{"formula": "C2RhY", "sg": "Amm2", "case": "+1% uniaxial strain along [010]", "xc": "HSE06", "DOS within ~0.2 eV of EF [states/eV per atom]": 0.121, "strain-induced change in total energy [meV atom⁻¹]": 0.968, "uniaxial tensile stress (negative in compression) [GPa]": 2.191}
{"formula": "AgAlSiTe3Se", "sg": "P1", "xc": "PBEsol", "volume per atom [A^3/atom]": 28.2}
{"formula": "Ge2PbSSeTe", "sg": "I4mm", "xc": "PBEsol", "theoretical bandgap [eV]": 0.35}
{"formula": "ordered PbS0.25Te0.75", "sg": "C2/m", "case": "+0.75% uniaxial strain along [010]", "xc": "r2SCAN", "volume per atom [A^3/atom]": 32.7}
{"formula": "NaSbZn", "sg": "P-6m2", "xc": "PBEsol", "ΔEf [eV per atom]": -0.23}
{"formula": "Cd2ZrN2", "sg": "P-3m1", "xc": "SG4", "remark": "without LO-TO splitting", "highest Γ-point phonon frequency [cm-1]": 569}
{"formula": "BrF4I3Sn4", "sg": "Cm", "xc": "r²SCAN+rVV10", "ΔEf [eV per atom]": -1.63}
{"formula": "ordered NaCd0.5Zn0.5P", "sg": "P-6m2", "xc": "PET-OMat-S (machine-learned potential)", "Voigt–Reuss–Hill shear modulus [GPa]": 19.79, "E_Hill [GPa]": 49.82, "C11 [GPa]": 114.5, "C12 [GPa]": 55.32, "C13 [GPa]": 9.00, "C33 [GPa]": 27.78}
{"formula": "BrCl2OSb", "sg": "C2/m", "xc": "r²SCAN+D3(BJ)", "lowest Γ-point phonon frequency excluding acoustic modes (imaginary reported as negative) [cm-1]": 39.66}
{"formula": "Ta3Mn3Ir3Al2Tl", "sg": "Imm2", "case": "-0.75% biaxial strain in the (001) plane", "xc": "PBEsol", "remark": "doubtful: the gap is so narrow that the bands may be crossed or inverted", "theoretical bandgap [eV]": 0.07}
{"formula": "V2MoS5Te", "sg": "P3m1", "xc": "PBEsol+DMFT", "largest persistent d-electron local moment in the paramagnet [Bohr magnetons]": 0.741, "maximum instantaneous local moment of a d shell [Bohr magnetons]": 1.948, "quasiparticle mass enhancement factor m*/mb": 1.642}
{"formula": "BaBi2O3S3", "sg": "Cm", "xc": "r²SCAN+D3(BJ)", "me* [m₀]": 0.27}
{"formula": "CuC4N2H4Cl2", "sg": "C2/m", "case": "at 6 GPa", "xc": "r²SCAN+D3(BJ)", "volume per atom [A^3/atom]": 9.7, "experimental value": "CuC4N2H4Cl2 (C2/m) at ambient pressure: volume = 11.75 Å³/atom (295 K, diffraction)"}
{"formula": "Ag2AsO8PSr2", "sg": "Amm2", "case": "+1% uniaxial strain along [010]", "xc": "r2SCAN", "static dielectric constant ε0": 10.0}
{"formula": "rutile O2Sn", "case": "-1% biaxial strain in the (100) plane", "xc": "rigid-ion Morse (force field)", "volume per atom [A^3/atom]": 11.9, "experimental value": "unstrained O2Sn (P42/mnm): volume = 11.91 Å³/atom (diffraction)"}
{"formula": "N6Nb3Ta2Ti", "sg": "P3m1", "xc": "optB88-vdW", "DOS within ~0.4 eV of EF [states/eV per atom]": 0.311}
{"formula": "Ga4Al2AsSb5", "sg": "P3m1", "xc": "LDA", "volume per atom [A^3/atom]": 27.2}
{"formula": "AlMgY", "sg": "Imma", "xc": "MS2", "theoretical bandgap [eV]": 0.00}
{"formula": "c-N4Zr3", "case": "+1% biaxial strain in the (110) plane, other dimensions held", "xc": "HSE06", "theoretical smallest valence-to-conduction band gap at the same k-point [eV]": 1.548, "strain-induced change in total energy [meV atom⁻¹]": 3.234, "average in-plane stress (tensile positive) [GPa]": 4.463, "experimental value": "unstrained N4Zr3 (cubic (c-N4Zr3), I-43d): band gap = 1.6 eV"}
{"formula": "C6MoNbSi4", "sg": "P3m1", "xc": "PBEsol", "lowest Γ-point phonon frequency excluding acoustic modes (imaginary reported as negative) [cm-1]": 32.57}
{"formula": "SrScAs", "sg": "P4/nmm", "xc": "MACE-MPA-0 (machine-learned potential)", "C44 [GPa]": 12.19, "isotropic Poisson ratio (VRH)": 0.210, "longitudinal wave speed cL in a polycrystal [km/s]": 3.459, "shear sound speed (polycrystalline) [km/s]": 2.095, "elastic Debye temperature θD [K]": 223.2}
{"formula": "AuHf3Ru2", "sg": "P4/mmm", "xc": "r2SCAN", "remark": "without LO-TO splitting", "highest Γ-point phonon frequency [cm-1]": 199}
{"formula": "La2O6PbSn", "sg": "R3", "xc": "r2SCAN", "lowest Γ-point phonon frequency excluding acoustic modes (imaginary reported as negative) [cm-1]": 85.19}
{"formula": "rhombohedral KNbO3", "sg": "R3m", "case": "+1.5% uniaxial strain along [11-20]", "xc": "LDA", "volume per atom [A^3/atom]": 12.5, "experimental value": "unstrained KNbO3 (P4mm): volume = 12.98 Å³/atom (diffraction)"}